Calculated properties

At the PBEsol level, TaNb₂WO₈ (space group Cmm2) shows a mean atomic volume of 11.5 Å³ per atom.
According to MACE-MPA-0 (machine-learned potential), Sc₃InN₄ (space group R3̄m) has a mean atomic volume of 11.9 Å³ per atom.
At the PBE level, α-InI₃O₉ shows a mean atomic volume of 17.2 Å³ per atom. When it is measured, the volume is 15.97 Å³/atom (293 K, diffraction).
At the rigid-ion Morse (force field) level, GeSiO₄ (space group P2) shows a mean atomic volume of 14.4 Å³ per atom.
At the MACE-MPA-0 (machine-learned potential) level, Ti3MoN2 (space group Imm2) shows a mean atomic volume of 12.5 Å³ per atom.
At the SevenNet-l3i5 (machine-learned potential) level, In₅Al₂GaP₃Sb₅ (space group Pm) shows a mean atomic volume of 30.1 Å³ per atom.
According to PET-MAD-S 1.6 (machine-learned potential), HfGe₂Si₃N₈ (space group Pm) has a mean atomic volume of 11.9 Å³ per atom.
At the PBE level, CsRbH₂ (space group R3̄m) shows a mean atomic volume of 30.4 Å³ per atom.